Computed values

potassium tantalate (space group Pm3̄m, no. 221) / HSEsol / TD 633 K [observed: Debye temperature 311 K (single crystal)]
cubic perovskite strontium germanate / revPBE+D3 / enthalpy of formation -2.24 eV per atom
rock-salt magnesium oxide / RPBE (remark: of the electrons alone, at long wavelengths) / refr. index 1.80 / Δn 0.000 [observed: refractive index 1.74 (mean index)]
A15 niobium-germanium (space group Pm3̄n, no. 223) / revPBE / net magnetic moment μ 0.00 μB/atom
wurtzite aluminum nitride (space group P6₃mc, no. 186) / optB86b-vdW / elastic constant C33 360 GPa / elastic constant C44 112 GPa / elastic constant C66 124 GPa [observed: C33 395 GPa (wurtzite), C44 120 GPa (wurtzite, 300 K), C66 135 GPa (wurtzite, 300 K)]
CuSe₃Br (space group Pmna, no. 53) / revPBE+D3 / enthalpy of formation -0.06 eV per atom
thallium(I) sulfide (space group R3, no. 146) / r2SCAN+rVV10 / volume per atom 28.9 Å³/atom [observed: volume 28.91 Å³/atom (diffraction)]
Nb2AlC MAX phase (space group P63/mmc) / r2SCANh / orientation-averaged shear modulus G 119 GPa / tensile modulus (isotropic) 294 GPa / Poisson's ratio (polycrystalline average) 0.238 / elastic constant C11 322 GPa / elastic constant C12 113 GPa / elastic constant C13 123 GPa [observed: shear modulus 117 GPa, Young's modulus 294 GPa (polycrystal), Poisson's ratio 0.21 (polycrystal, ultrasonic speeds of sound)]
211 MAX phase Ta₂AlC / LAK (remark: without LO-TO splitting) / maximum zone-center phonon frequency (no LO-TO splitting) 667 cm^-1
L12 CoPt₃ / LDA / orientation-averaged shear modulus G 117 GPa / tensile modulus (isotropic) 308 GPa / Poisson's ratio (polycrystalline average) 0.322 / elastic constant C11 404 GPa / elastic constant C12 231 GPa / elastic constant C13 231 GPa [observed: C11 297 GPa (L12 ordered (Cu3Au type), single crystal, 300 K, inelastic neutron scattering)]
sodium ditungstate (space group Cmce, no. 64) / RPBE / optical permittivity ε_opt 3.04
KSi₂P₃ (space group C2/c, no. 15) / LDA / enthalpy of formation -0.38 eV per atom
CrBr3 (space group R-3) / vdW-DF3-opt2 (remark: without LO-TO splitting) / maximum zone-center phonon frequency (no LO-TO splitting) 293 cm^-1 [observed: highest zone-centre phonon 278 cm⁻¹ (rhombohedral BiI3 type, single crystal, Raman spectroscopy)]
Nb (space group Im-3m) / vdW-DF3-opt2 / bulk modulus B0 179 GPa [observed: bulk modulus 171 GPa (isothermal, K' fixed at ultrasonic value, high-pressure X-ray diffraction)]
γ-copper(I) iodide / PET-OMat, harmonic, on a structure that the potential relaxed and DFT didn't / TO phonon wavenumber at the Brillouin zone centre 124 cm^-1 [observed: zone-centre TO phonon 16.5 meV]
delta-Er2S3 (space group P21/m) / RPBE / lattice constant a 10.204 Å / b 4.040 Å / cell length c 17.763 Å / angle β between lattice vectors a and c 98.59 deg